{"compound": "Au3Cu2", "space_group": "C2/m, #12", "system": "(001) slab, 8.9 Å thick film", "method": "optB88-vdW", "remark": "doubtful: the k-mesh, or the interpolation on it, may be too coarse", "vacuum work function [eV]": 5.22}
{"compound": "SnGeSeTe", "space_group": "R3m, #160", "system": "(010) slab, 4.2 Å thick film", "method": "PBEsol", "specific surface energy [J/m²]": 0.26}
{"compound": "ordered HfSe0.5Te1.5", "space_group": "P-3m1, #164", "system": "neutral interstitial Hf, pure-element reservoirs, 36-atom supercell", "method": "r2SCAN+SOC", "remark": "doubtful: it includes the strain energy of another functional's geometry", "formation enthalpy [eV]": 0.04}
{"compound": "WReO6", "space_group": "Amm2, #38", "system": "sheet, 1 layer thick", "method": "r2SCAN+rVV10", "remark": "doubtful", "vacuum work function [eV]": 5.93}
{"compound": "Y5PdCu4", "space_group": "P4/mmm, #123", "method": "PBEsol", "remark": "without LO-TO splitting", "maximum zone-center phonon frequency (no LO-TO splitting) [cm⁻¹]": 178}
{"compound": "NaMg2InSe4", "space_group": "I-42m, #121", "system": "(100) slab, 6.2 Å thick film", "method": "BEEF-vdW", "calculated Eg [eV]": 1.31}
{"compound": "K2HfF6", "space_group": "P-62m, #189", "method": "DD-PBE0", "calculated Eg [eV]": 12.15}
{"compound": "MnC4N6", "space_group": "P42/mnm, #136", "system": "B substitutional on C, 12.5% B-doped", "method": "PBEsol", "remark": "not the ground state; doubtful", "calculated widest gap in the density of states around EF [eV]": 0.558}
{"compound": "Zr2NbRh", "space_group": "P4/mmm", "method": "r2SCAN-L", "density of states N(E) averaged over approximately EF ± 0.4 eV [states/eV per atom]": 1.006}
{"compound": "Au2SbTe", "space_group": "R-3m, #166", "system": "(11-20) slab, 4.0 Å thick film", "method": "PBEsol", "vacuum work function [eV]": 4.68}
{"compound": "MgCu2Se2", "space_group": "R-3m, #166", "system": "(11-20) slab, 7.8 Å thick film", "method": "r2SCAN", "conduction band minimum below the vacuum level [eV]": 3.86}
{"compound": "GeAs2", "space_group": "Pbam, #55", "system": "sheet, 2 ML", "method": "rVV10", "conduction band minimum below the vacuum level [eV]": 4.37}
{"compound": "Ti3TaC2", "space_group": "R-3m", "system": "B substituting for C (next to 6 Ti), 1 in 8", "method": "r2SCAN+SOC", "remark": "doubtful: it includes the strain energy of another functional's geometry", "ΔE_sub [eV]": 1.25}
{"compound": "InSb3S6", "space_group": "Cmc21, #36", "system": "sheet, 2 ML", "method": "HSE06+D3", "conduction band minimum below the vacuum level [eV]": 4.19}
{"compound": "SnAsTe3", "space_group": "R3m, #160", "system": "sheet, 2 ML", "method": "HSE06", "vacuum work function [eV]": 5.02}
{"compound": "NiCu8", "space_group": "I4/mmm", "system": "Li substituting for Cu (next to 10 Cu and 2 Ni), 1 in 24", "method": "SOGGA", "remark": "doubtful: it includes the strain energy of another functional's geometry", "ΔE_sub [eV]": 0.06}
{"compound": "CaMgY2", "space_group": "P4mm, #99", "system": "neutral Y on the Mg site, 32-atom supercell", "method": "r2SCAN", "density of states N(E) averaged over approximately EF ± 0.4 eV [states/eV per atom]": 1.288}
{"compound": "CrRu2Co", "space_group": "P4/mmm", "system": "neutral Ru-on-Cr antisite, 32-atom cell, from the pure elements", "method": "r2SCAN+rVV10", "remark": "doubtful", "formation enthalpy [eV]": 0.48}
{"compound": "ordered CdS0.5Se0.5", "space_group": "I-42d, #122", "system": "neutral He in an interstitial position, pure-element reservoirs, 40-atom supercell", "method": "r2SCAN", "formation enthalpy [eV]": 0.46}
{"compound": "Co4PtNi", "space_group": "P6/mmm, #191", "system": "(11-20) slab, 8.0 Å thick film", "method": "HSE12s", "calculated Eg [eV]": 0.00}
{"compound": "Mo8Cr", "space_group": "I4/mmm, #139", "method": "SevenNet-l3i5 (machine-learned potential)", "C44 [GPa]": 26.05, "ν (Hill average)": 0.434, "isotropic aggregate VP [km s⁻¹]": 5.648, "polycrystalline transverse sound velocity [km s⁻¹]": 1.928, "Debye temperature from elastic wave velocities [K]": 261.9}
{"compound": "Pt3Sn2", "space_group": "Cmcm, #63", "system": "neutral Sn vacancy (8-fold site), Pt-rich case, periodic cell with 30 atoms", "method": "r2SCAN+D3(BJ)-ATM", "formation enthalpy [eV]": 1.25}
{"compound": "Cs3Ag3P2", "space_group": "R-3m", "system": "Mg substituting for Ag, 1 in 12", "method": "r2SCAN", "remark": "doubtful", "ΔE_sub [eV]": 0.58}
{"compound": "CsGaBiH", "space_group": "P3m1, #156", "method": "r2SCAN", "bulk modulus B0 [GPa]": 23}
{"compound": "K3NaCu2P2", "space_group": "Pm", "system": "Cs substituting for K (site 2 of 3), 1 in 12", "method": "PET-MAD-S 1.6 (machine-learned potential)", "ΔE_sub [eV]": 0.53}
{"compound": "Hf5Sb3", "space_group": "Fmmm", "system": "neutral Hf vacancy (11-fold site), 32-atom cell, Hf-rich", "method": "rev-vdW-DF2", "remark": "doubtful: it includes the strain energy of another functional's geometry", "formation enthalpy [eV]": 2.12}
{"compound": "WMnNi2", "space_group": "I4/mmm, #139", "system": "(100) slab, 5.3 Å thick film", "method": "PBEsol", "vacuum work function [eV]": 4.58}
{"compound": "scheelite-type BaMoO4", "method": "r2SCAN", "calculated widest gap in the density of states around EF [eV]": 4.404, "calculated gap between the highest occupied and lowest unoccupied levels [eV]": 4.404, "experimental value": "band gap 4.43 eV (Urbach fit of absorption edge)"}
{"compound": "Ti5Rh4Pd", "space_group": "P4/mmm", "system": "Sc substituting for Ti (site 1 of 3), 1 in 20", "method": "PBEsol", "density of states N(E) averaged over approximately EF ± 0.4 eV [states/eV per atom]": 1.127}
{"compound": "CoTi2Si2", "space_group": "P4/mbm, #127", "system": "neutral Si vacancy, pure-element reservoirs, 30-atom supercell", "method": "r2SCAN+rVV10", "formation enthalpy [eV]": 3.52}
{"compound": "KF", "space_group": "Pm-3m", "method": "LDA", "remark": "doubtful: it includes the strain energy of another functional's geometry", "enthalpy of formation [eV/atom]": -2.82, "experimental value": "KF (Fm-3m): formation enthalpy -562.4 kJ/mol (298 K)"}
{"compound": "RuRh3", "space_group": "I4/mmm", "system": "(100) surface, 5.7 Å film", "method": "HSE06", "remark": "doubtful: it includes the strain energy of another functional's geometry", "specific surface energy [J/m²]": 2.89}